Calculated properties

rVV10 run on H2NiO2 in P-3m1 finished: Voigt–Reuss–Hill shear modulus = 40.31 GPa, VRH-averaged elastic modulus E = 100.8 GPa, single-crystal elastic constant C11 = 170.0 GPa, single-crystal elastic constant C12 = 69.85 GPa, single-crystal elastic constant C13 = 30.60 GPa, single-crystal elastic constant C33 = 73.10 GPa
GGA-PBEsol run on tetragonal silver(I) selenide in I4/mmm finished: average volume per atom = 20.7 Å^3/atom; vs lab value: Ag2Se (P212121): volume = 19.86 Å³/atom (290 K, diffraction)